Task: estimate the r2SCAN+rVV10 result for a 2D slab of orthorhombic PdS$_{2}$ (2 layers).
Answer: calculated smallest direct gap 1.466 eV

As measured, MgO (Fm-3m) has an electron affinity of 0.85 eV.
Q: What does HSE06 give for the (11-20) surface of MgO [P63mc] (8.1 Å film)?
A: The electron affinity is 2.0 eV.

In the lab, LaLuO3 (Pnma) shows an optical gap of 5.6 eV (at an unstated temperature, on a single crystal).
Q: What does HSE12s give for LaLuO3 [R-3]?
A: The calculated smallest direct gap is 6.171 eV.

Task: estimate the SG4 result for Cd substituting for Zn in K2NaZnF6 [I4/m] (1 in 4) (remark: doubtful: it includes the strain energy of another functional's geometry).
Answer: substitution energy 1.0 eV